Calculated properties

Formula & Symmetry & Case & Method & Remark & Result & experiment \\
\hline
rhombohedral MgInAlO$_4$ & R3m & uniaxial strain ∥ [0001]: +3% & PBEsol0 & - & computed E$_g$ 4.82 eV & - \\
tetragonal Ni$_8$Ga & I4/mmm & - & PBEsol & - & transverse elastic wave velocity in the polycrystal 3.181 km/s; Debye temperature from elastic wave velocities 481.9 K & - \\
monoclinic ordered GaP$_{0.5}$Sb$_{0.5}$ & Cm & at the lattice parameters of Ga$_2$AsSb & r²SCAN+SOC & - & computed direct band gap 0.335 eV & - \\
trigonal ordered Sc$_{0.5}$In$_{0.25}$Al$_{0.25}$N & P3m1 & - & r2SCAN & - & electron effective mass 0.27 m_e & - \\
orthorhombic SrSn$_4$Se$_3$S$_2$ & Immm & - & PBEsol & doubtful: the gap is so narrow that the bands may be crossed or inverted & computed E$_g$ 0.11 eV & - \\
tetragonal copper tantalum nitride & I4$_1$/amd & - & PET-MAD-S 1.6 (machine-learned potential) & - & ΔH$_f$ -0.69 eV per atom & - \\
tetragonal Ag$_4$BC & P4/mmm & - & HISS & - & mean atomic volume 14.6 Å3/atom & - \\
rhombohedral ordered Cd$_{0.5}$Zn$_{1.5}$SnO$_4$ & R-3m & - & LMBJ & - & computed E$_g$ 2.36 eV & - \\
LiHg2BSe4 & I-4 & -3% biaxial strain in the (001) plane & r2SCAN & - & softest optical mode frequency at q = 0 (negative if unstable) 27.29 1/cm & - \\
TiMo2S5Se & P3m1 & - & HSE06+D3(BJ) & - & average DOS within approximately ±0.2 eV of the Fermi level 0.110 states/eV per atom & - \\
trigonal Cd$_3$Hg$_3$Se$_5$Te & P3m1 & - & r2SCAN & - & mean atomic volume 30.2 Å3/atom & - \\
tetragonal Y$_4$CS$_3$ & I4/mmm & - & PET-OMAD-S (machine-learned potential) & - & softest optical mode frequency at q = 0 (negative if unstable) 103.4 1/cm & - \\
Y4InZn & P4/mmm & - & HSE06 & - & softest optical mode frequency at q = 0 (negative if unstable) 63.83 1/cm & - \\
CuAu-ordered AISe & - & - & HISS & - & mean atomic volume 27.8 Å3/atom & AgInSe2 (I-42d): volume 27.27 Å³/atom (diffraction) \\
CaIrGaSi & R3m & - & r²SCAN+rVV10 & - & computed E$_g$ 0.00 eV & - \\
rhombohedral Ca$_2$RhZn$_3$ & R-3m & - & HSE06 & - & mean atomic volume 19.2 Å3/atom & - \\
monoclinic ordered RbKAgAs$_{0.5}$P$_{0.5}$ & Pm & - & r2SCAN & - & Γ-point frequency of the computational cell's topmost phonon branch 287.4 1/cm; ΔH$_{mix}$ relative to RbKAgP (P21/m) and RbKAgAs (P21/m) 0.583 meV per atom & - \\
SnPtSe4 & P2/m & - & r2SCAN & - & average distance from the Se site to its 3 nearest neighbors 2.663 Å & - \\
cubic SrInF$_6$ & Fm-3m & - & HSE06 & - & average DOS within approximately ±0.2 eV of the Fermi level 1.817 states/eV per atom; Voigt–Reuss–Hill shear modulus 8.80 GPa; modulus of elasticity (Hill average) 23.64 GPa; elastic stiffness c11 61.49 GPa; elastic stiffness c12 6.85 GPa; elastic stiffness c44 3.11 GPa & - \\
monoclinic ordered Mg$_{0.8}$Zn$_{0.2}$S$_{0.4}$Te$_{0.2}$Se$_{0.4}$ & Cm & - & MACE-MPA-0 (machine-learned potential) & - & bulk modulus B$_0$ 46 GPa & - \\
orthorhombic Hf$_2$Ta$_2$CN$_3$ & Pmmm & - & r2SCAN & - & e-ph coupling constant 1.181; electron mean free path λ (300 K) 2.892 nm & - \\
orthorhombic Y$_2$Sc$_2$InN$_5$ & Immm & - & r2SCAN & - & mean atomic volume 13.0 Å3/atom & - \\
orthorhombic HfPtSi & Pnma & - & r2SCAN & without LO-TO splitting & top zone-centre optical mode 398 1/cm & - \\
rhombohedral ordered PbS$_{0.8}$Te$_{0.2}$ & R-3m & under biaxial strain of +2% in the (11-20) plane & r2SCAN & - & energy relative to the unstrained structure 6.663 meV per atom; average in-plane stress (σ$_{xx}$ + σ$_{yy}$)/2 (tensile > 0) 1.839 GPa & - \\
rhombohedral NaCoF$_6$ & R-3 & - & BLYP & - & mean atomic volume 13.8 Å3/atom & - \\
c-boron monoarsenide & - & +3.38% [110]/[001] shear strain & HSE06 & - & computed E$_g$ 1.68 eV & unstrained BAs (cubic (zinc blende), F-43m): band gap 1.82 eV (single crystal, 300 K, UV-visible absorption) \\
hexagonal Fe$_3$Pb & P6$_3$/mmc & - & HSE06 & - & computed E$_g$ 0.00 eV & - \\
rhombohedral Ti$_2$GeC & R-3m & - & PBEsol & - & computed E$_g$ 0.00 eV & Ti2GeC (P63/mmc): band gap 0 eV (a metal, no gap) \\
BSe & R-3m & at 1 GPa & DD-RSH-CAM & - & computed E$_g$ 2.69 eV & - \\
monoclinic ZrHf$_2$TaN$_4$ & P2/m & - & PBEsol & - & Debye temperature from elastic wave velocities 542.5 K & - \\
rhombohedral La$_2$FeZnO$_6$ & R-3 & under 5 GPa pressure & CHGNet 0.3.0 (machine-learned potential) & - & mean atomic volume 12.0 Å3/atom & - \\
tetragonal Hf$_2$NbSb & P4/mmm & - & PBEsol & - & resistivity ρ at 300 K 23.1 μΩ-cm & - \\